DFT-PBEsol gives tetragonal strontium hafnium tin oxide (Sr₂HfSnO₆) (No. 87) a computed band gap of 4.12 eV.

PBE0 gives rhombohedral cesium sodium cobalt fluoride (Cs₂NaCoF₆) (No. 166) a computed band gap of 4.68 eV.

PBE0@PBE predicts that a sheet of rhombohedral indium telluride (InTe) (No. 160) (number of layers: 2) has a computed band gap of 2.05 eV. Experimentally, InTe (P63/mmc) has a band gap of 1.8 eV (film, 2 layers, scanning tunnelling spectroscopy).

HSE06@PBE predicts that monoclinic Cd₃SSeTe (No. 8) has a computed band gap of 1.28 eV.

revPBE predicts that the (111) surface of Mn3Ge (Pm-3m) (10.4 Å film) has a computed band gap of 0.00 eV. In experiments on bulk Mn3Ge (phase not stated), the band gap is 0 eV (a metal, no gap).

optB88-vdW predicts that a sheet of monoclinic NbS₂Cl₂ (No. 12) (layer count 1) has a computed band gap of 1.52 eV. As measured, bulk NbS2Cl2 (C2/m) has a band gap of 1.89 eV (single crystal, 298 K, indirect, optical absorption).

DFT (LDA) gives Cs2GeF6 (P-3m1) a computed band gap of 6.37 eV.

DFT-HSE06 gives a sheet of ordered Sn₀.₅Ge₀.₅SSe a computed band gap of 1.00 eV.

DFT-PBE predicts that the (0001) face of hexagonal GeO₂ (9.6 Å slab) has a computed band gap of 3.47 eV. When bulk GeO2 (hexagonal, quartz type, P3121) is measured, the band gap is 6.6 eV.

HSE06@PBE predicts that the (10-10) face of 2H-SiC (No. 186) (H-capped slab of thickness 5.3 Å) has a computed band gap of 4.48 eV. Experimentally, bulk SiC (2H, P63mc) has a band gap of 3.3 eV.

PBE0@PBE predicts that the (010) surface of MgCdZn2Te4 (Cm) (6.6 Å film) has a computed band gap of 3.13 eV.

DFT-PBEsol predicts that a (111) film of Ta (thickness of about 10 Å, with substitution of the outermost Ta by Fe) has a computed band gap of 0.00 eV.

DFT-HSE06 gives the (010) face of monoclinic ordered GeS₀.₅Te₀.₅ (No. 8) (4.0 Å slab) a computed band gap of 1.71 eV.

HSE06@PBE predicts that a sheet of Al2TeSe (R3m) (2 layers) has a computed band gap of 1.98 eV.

HSE06@PBE gives a sheet of SnGeSSe (Pmc21) (1 layer) a computed band gap of 1.57 eV.

DFT-HSE06 gives orthorhombic ordered Cs₀.₇₅K₀.₂₅AgO (No. 44) a computed band gap of 2.85 eV.